DFT results

According to GGA-PBEsol, ZnBi2SnO6 [R3] has a ΔHf of -1.4 eV/atom. According to SevenNet-l3i5+D3(BJ) (machine-learned potential), LiCa3MgB3N6 [R-3m] (+3.6% biaxial strain in the (0001) plane) has a volume of 12 Å^3/atom. At the r2SCAN meta-GGA level, BaSrHf2O6 (barium strontium hafnium oxide) [P4/mmm, no. 123] (+3.6% shear, axes [110] and [001]) (remark: doubtful) shows an orientationally averaged effective hole mass (harmonic average) of 1.283 mₑ. In the lab, ZrO2 (P21/c) shows a volume of 11.72 Å³/atom (diffraction). According to PET-MAD-S 1.6 (machine-learned potential), anatase-type ZrO2 has a volume of 14 Å^3/atom. At the r2SCAN meta-GGA level, Sr2PdO3 (strontium palladium oxide) [Immm, no. 71] (+1% axial strain in the [001] direction) (remark: without LO-TO splitting) shows a top zone-centre optical mode of 633 cm^-1. According to r2SCAN meta-GGA, Cd5S3Se2 [R3m] (+2% biaxial strain in the (0001) plane, other dimensions held) has an average distance from each atom to its closest neighbor of 2.595 angstrom, a distance from cadmium to the closest atom in its first coordination shell of 2.569 angstrom and a maximum distance from Cd to its first-shell neighbors of 2.683 angstrom. According to GGA-PBE, Ruddlesden-Popper Sr2MoO4 (+1.6% (100) biaxial strain) has an electronic density of states near the Fermi level (within about 0.2 eV) of 0.351 states/eV per atom. Measurements on SiC (R3m) find a volume of 10.35 Å³/atom (diffraction). According to GGA-PBEsol, 4H-SiC [P6_3mc, no. 186] (initial space group P63mc) has a volume of 10 Å^3/atom. According to SevenNet-0 (machine-learned potential), RuNi4Si10 (ruthenium nickel silicide) [R-3m, no. 166] has a second-order elastic constant C44 of 16.85 GPa. Measurements on FeGaO3 (orthorhombic Pc2_1n, Pna21) find a saturation moment per atom of 0.09 μB (ceramic, 5 K, vibrating sample magnetometry). According to GGA-PBEsol, FeGaO3 [R32] has a net magnetization of 0.0 μB/atom. At the PBE+D3(BJ) level, BiAsSe2Te [R3m, no. 160] shows a CBM effective mass of 0.12 mₑ. At the GGA-PBEsol level, YSc2Al3N6 (yttrium scandium aluminum nitride) [C2, no. 5] shows an orientationally averaged effective hole mass (harmonic average) of 0.419 mₑ. At the GGA-PBE level, Cd2SeS [P-4m2, no. 115] (+2% axial strain in the [100] direction) shows a calculated energy band gap of 0.8 eV. According to r2SCAN meta-GGA, Cd3Sn2Se2Te3 [I4mm, no. 107] (pressure: 2 GPa) has a calculated energy band gap of 0.0 eV. As measured, Tc (P63/mmc) at ambient pressure has a volume of 14.30 Å³/atom (diffraction). According to GGA-PBEsol, hcp Tc [P6_3/mmc, no. 194] (pressure: 20 GPa) has a volume of 13 Å^3/atom. At the PET-OMat-S (machine-learned potential) level, In2GaAlAs4 (indium gallium aluminum arsenide) [Pmm2, no. 25] (+0.5% (100) biaxial strain) shows a strain energy per atom of 0.467 meV atom⁻¹ and an average in-plane stress (tensile positive) of 0.562 GPa. According to GGA-PBEsol, KNaFeF4 (potassium sodium iron fluoride) [I4mm, no. 107] (pressure: 9 GPa) has a change in cell volume of -12.79 %. According to r2SCAN meta-GGA, InCuO [P4322] has a ΔHf of -0.5 eV/atom. At the HSEsol level, a 2D sheet of HfSnS4 (hafnium tin sulfide) shows a calculated energy band gap of 1.1 eV. According to GGA-PBE, Y2TaNbO8 (yttrium tantalum niobium oxide) [C2, no. 5] (+0.75% (010) biaxial strain) has a maximum distance from Nb to its first-shell neighbors of 1.938 angstrom and a lattice strain Δd/d0 of the (010) planes of -0.546 %. According to PBE+D3(BJ), WMoS2Se2 [Pm, no. 6] has an orientationally averaged effective hole mass (harmonic average) of 0.805 mₑ. According to MACE-MPA-0+D3(BJ) (machine-learned potential), Zn2TiGeO6 [R3, no. 146] (remark: without LO-TO splitting) has a top zone-centre optical mode of 678 cm^-1. At the PBE+U level, Pb3VO4F3 [R3, no. 146] shows a lattice parameter a of 12.83 angstrom and a length of lattice vector c of 4.835 angstrom. According to PBE+D3, Hg2SeTe [R3m, no. 160] (-1% axial strain in the [0001] direction) has a volume of 32 Å^3/atom.